DFT results

Ba2ZrTiO6 [P4mm], -3% biaxial strain in the (110) plane / GW (G0W0 from PBE) / calculated smallest direct gap 4.195 eV
monoclinic Ag5CuSn2 [Pm], uniaxial strain ∥ [100]: +3%, transverse dimensions constant / DFT (PBE) / N(E) within ~0.2 eV of EF 0.309 states/eV per atom / E(ε) − E(0) 5.255 meV/atom / axial stress under uniaxial loading (tensile positive) 2.849 GPa
orthorhombic ordered Sn0.625Ge0.375O [Imm2], (001) plane strained biaxially by +2.25%, remaining dimensions unchanged / r2SCAN meta-GGA (remark: doubtful) / harmonic mean of the directional hole effective masses 1.478 m0
HfZr4O10 [I4/m], -1.5% biaxial strain in the (001) plane / DFT-LDA / harmonic mean of the directional hole effective masses 0.692 m0
CsKHCl [P4mm], +1.2% uniaxial strain along [001] / DFT-LDA / conduction-band effective mass 0.81 m0
tetragonal MgGeO2 [P4mm], at a pressure of 1.5 GPa / GLLB-SC / calculated smallest direct gap 3.428 eV
tetragonal La2WO6 [I-42m] / PET-OMAD-S (machine-learned potential) / volume 17.0 Å^3/atom; vs expt.: La2WO6 (Pmn21): volume = 15.04 Å³/atom (298 K, diffraction)
trigonal ordered MoSe0.5Te1.5 [P-3m1], 5% unlike-species pairs, P-3m1 ordering / PET-MAD-S 1.6 (machine-learned potential) (remark: doubtful: it includes the strain energy of another functional's geometry) / formation energy per atom -0.39 eV per atom
tetragonal Cs2SnPbCl6 [P4/mmm] / r2SCAN+D3(BJ) / harmonic mean of the directional hole effective masses 0.133 m0
LuSi2TaO8 [I-4m2] / DFT (PBEsol) / bulk modulus 222 GPa
orthorhombic ordered Ta0.25Nb0.75N [Pmm2] / MACE-MPA-0 (machine-learned potential) / ΔE vs. Fmm2 order 0.245 meV/atom
smithsonite (zinc carbonate) [R-3c], under biaxial strain of -3% in the (10-10) plane / HSE06@PBE / calculated band gap Eg 5.74 eV
orthorhombic ordered Hf0.25Zr0.5Ti0.25Se2 [Amm2] / DFT (PBE) / harmonic mean of the directional hole effective masses 0.273 m0
cubic ordered Al0.25Ga0.75N [P-43m] / LAK / harmonic mean of the directional hole effective masses 0.514 m0
trigonal ordered Cd0.5Hg0.5Te [P3m1], at a pressure of 1.5 GPa / DFT (PBEsol) / volume 33.1 Å^3/atom
tetragonal Sr3Zr3In2N2 [P-4m2], (001) plane strained biaxially by +2.4%, remaining dimensions unchanged / DFT (PBE) / N(E) within ~0.2 eV of EF 0.633 states/eV per atom